{"formula": "ordered Sn1.5GeSi0.5N4", "sg": "Pm, no. 6", "xc": "HSE06@PBE", "computed band gap [eV]": 2.00}
{"formula": "Ba2ZrTiO6", "sg": "P4/mmm", "case": "+2.4% shear strain between [100] and [001]", "xc": "optB88-vdW", "computed smallest direct gap [eV]": 1.942}
{"formula": "CoMo", "sg": "R-3m, no. 166", "case": "-1.5% isotropic strain within the (0001) plane", "xc": "PET-OMat-S (machine-learned potential)", "volume [Å³/atom]": 13.0}
{"formula": "β-Ge3N4", "case": "(0001)-plane biaxial strain: +2%, cell clamped out of plane", "xc": "PBE", "CBM effective mass [m₀]": 0.20}
{"formula": "GeO2", "sg": "C2221, no. 20", "xc": "PBEsol", "remark": "doubtful", "hole effective mass (harmonic mean over directions) [m₀]": 4.149}
{"formula": "TiO2(B)", "sg": "C2/m", "xc": "PBEsol", "computed smallest direct gap [eV]": 2.959, "lab value": "TiO2 (anatase, I41/amd): smallest direct gap = 3.5 eV"}
{"formula": "MgS", "sg": "F-43m", "xc": "PBEsol", "remark": "without LO-TO splitting", "highest phonon wavenumber at q = 0 (without LO–TO splitting) [1/cm]": 334, "lab value": "MgS (Fm-3m): highest zone-centre phonon = 240 cm⁻¹ (infrared spectroscopy)"}
{"formula": "ordered AlP0.5As0.5", "sg": "P3m1, no. 156", "xc": "GLLB-SC", "computed band gap [eV]": 2.94}
{"formula": "Sr2H2ClBr", "sg": "P4mm, no. 99", "case": "under 8 GPa", "xc": "PBEsol", "volume [Å³/atom]": 17.2}
{"formula": "ordered Na0.5Li0.5O4Cl", "sg": "Amm2, no. 38", "case": "-1.2% isotropic strain within the (100) plane", "xc": "PBE", "longest Li–neighbour distance in the first coordination sphere [Å]": 2.442, "ε_zz (z normal to the (100) plane) [%]": 0.484}
{"formula": "1T-TiTe2", "sg": "P-3m1", "xc": "r²SCAN+rVV10", "minimum optical phonon frequency ω_min at the Γ point (imaginary modes negative) [1/cm]": 102.5}
{"formula": "SbFeNi2O6", "sg": "R3", "case": "-1% biaxial strain in the (0001) plane", "xc": "PBE", "unit-cell parameter a [Å]": 5.058, "c lattice constant [Å]": 13.98, "density [g/cc]": 6.289, "mean nearest-neighbour distance [Å]": 1.964, "shortest O–neighbor distance in the first coordination shell [Å]": 1.929, "longest O–neighbour distance in the first coordination sphere [Å]": 2.182}
{"formula": "h-BN", "sg": "P63/mmc", "case": "+1.6% uniaxial strain along [11-20], other dimensions held", "xc": "rev-vdW-DF2", "computed smallest direct gap [eV]": 3.458, "lab value": "BN (hexagonal (h-BN), P63/mmc): smallest direct gap = 6.45 eV (film, doped, 300 K, photocurrent excitation spectroscopy)"}
{"formula": "SiF4", "case": "atomically thin sheet", "xc": "PBE", "remark": "doubtful", "hole effective mass (harmonic mean over directions) [m₀]": 4.705}
{"formula": "Zr4C3N", "sg": "Pm-3m, no. 221", "xc": "PBEsol", "density of states N(E) averaged over approximately E_F ± 0.2 eV [states/eV per atom]": 0.205, "G_Hill [GPa]": 183.7, "Young's modulus E in the Hill approximation [GPa]": 441.2, "C11 [GPa]": 526.6, "C12 [GPa]": 105.5, "C44 [GPa]": 167.7}
{"formula": "Ba3EuF8", "sg": "P4mm", "xc": "PBE+U", "enthalpy of formation [eV per atom]": -4.12}